BEEF-vdW run on sphalerite ZnTe (remark: without LO-TO splitting) finished: top optical phonon = 162 cm-1; vs lab value: highest zone-centre phonon 177 cm⁻¹ (zinc blende, single crystal, 300 K, off-resonance Raman)
rev-vdW-DF2 run on potassium tantalum oxide KTaO3 in No. 221 (remark: without LO-TO splitting) finished: top optical phonon = 526 cm-1; vs lab value: highest zone-centre phonon 546 cm⁻¹ (single crystal, 300 K, hyper-Raman scattering)
r2SCAN+D4 run on copper zinc tin selenide Cu2ZnSnSe4 in No. 121 (remark: without LO-TO splitting) finished: top optical phonon = 231 cm-1; vs lab value: Cu2ZnSnSe4 (I-4): highest zone-centre phonon 236 cm⁻¹ (powder, Raman)
r2SCAN+D3 run on barium manganese oxide BaMnO3 in No. 186 (remark: without LO-TO splitting) finished: top optical phonon = 679 cm-1; vs lab value: highest zone-centre phonon 660 cm⁻¹ (single crystal, 295 K, Raman)
vdW-DF-cx run on rock-salt LiBr in Fm-3m (remark: without LO-TO splitting) finished: top optical phonon = 189 cm-1; vs lab value: LiBr (Fm-3m): highest zone-centre phonon 170 cm⁻¹ (film, far-infrared transmission)
BLYP run on trigonal Li2ZrF6 (remark: without LO-TO splitting) finished: top optical phonon = 546 cm-1
BEEF-vdW run on Cs2SO4 in Pnma (remark: without LO-TO splitting) finished: top optical phonon = 1082 cm-1
revTPSS run on rock-salt NbC (remark: without LO-TO splitting) finished: top optical phonon = 547 cm-1; vs lab value: zone-centre TO phonon 17 THz (zone-centre optical mode, TO and LO not distinguished)
vdW-DF3-opt2 run on cubic BN (remark: without LO-TO splitting) finished: top optical phonon = 1035 cm-1; vs lab value: highest zone-centre phonon 1054 cm⁻¹
rVV10 run on tetragonal AgGaS2 (remark: without LO-TO splitting) finished: top optical phonon = 333 cm-1; vs lab value: highest zone-centre phonon 368.3 cm⁻¹ (E(TO) mode)
MS2 run on B1 SrSe (remark: without LO-TO splitting) finished: top optical phonon = 139 cm-1; vs lab value: zone-centre TO phonon 141 cm⁻¹
PET-OMAD, harmonic, on a structure that the potential relaxed and DFT didn't run on B1 MgO (remark: without LO-TO splitting) finished: top optical phonon = 400 cm-1; vs lab value: highest zone-centre phonon 396 cm⁻¹ (rocksalt, single crystal, 300 K, infrared spectroscopic ellipsometry)
optB86b-vdW run on Cu3N in Pm-3m (remark: without LO-TO splitting) finished: top optical phonon = 651 cm-1; vs lab value: Cu3N (cubic anti-ReO3, Pm-3m): highest zone-centre phonon 629.1 cm⁻¹ (film, FTIR reflectivity and transmissivity)
HSEsol run on xenotime TmPO4 (remark: without LO-TO splitting) finished: top optical phonon = 1101 cm-1; vs lab value: highest zone-centre phonon 1061 cm⁻¹ (295 K, micro-Raman)
revPBE run on diamond cubic Si in No. 227 (remark: without LO-TO splitting) finished: top optical phonon = 500 cm-1; vs lab value: highest zone-centre phonon 523 cm⁻¹ (298 K, Raman scattering)
MS2 run on chalcopyrite ZnGeP2 in I-42d (remark: without LO-TO splitting) finished: top optical phonon = 407 cm-1; vs lab value: highest zone-centre phonon 399 cm⁻¹ (optical phonon spectroscopy)
PBE0 run on ilmenite-type NiTiO3 (remark: without LO-TO splitting) finished: top optical phonon = 726 cm-1; vs lab value: highest zone-centre phonon 705 cm⁻¹ (powder, Raman spectroscopy)
MS2 run on wurtzite AlN in P63mc (remark: without LO-TO splitting) finished: top optical phonon = 733 cm-1; vs lab value: AlN (F-43m): highest zone-centre phonon 646 cm⁻¹ (film, infrared spectroscopic ellipsometry)
SCAN run on K3SbS4 in Cmc21 (remark: without LO-TO splitting) finished: top optical phonon = 373 cm-1; vs lab value: highest zone-centre phonon 390 cm⁻¹ (powder, Raman)
vdW-DF-cx run on I1 Sb1 Se1 in No. 62 (remark: without LO-TO splitting) finished: top optical phonon = 204 cm-1; vs lab value: I1 Sb1 Se1 (Pnma): highest zone-centre phonon 206 cm⁻¹ (film, Raman scattering)
PBE0 run on NaCl-type BaO (remark: without LO-TO splitting) finished: top optical phonon = 100 cm-1; vs lab value: highest zone-centre phonon 146 cm⁻¹ (infrared TO mode)
optB86b-vdW run on matlockite-type BiOI (remark: without LO-TO splitting) finished: top optical phonon = 427 cm-1
RPBE run on K4Nb6O17 in Pna21 (remark: without LO-TO splitting) finished: top optical phonon = 873 cm-1
r2SCAN-L run on rock-salt BaSe (remark: without LO-TO splitting) finished: top optical phonon = 107 cm-1; vs lab value: highest zone-centre phonon 100 cm⁻¹ (infrared reflection TO mode)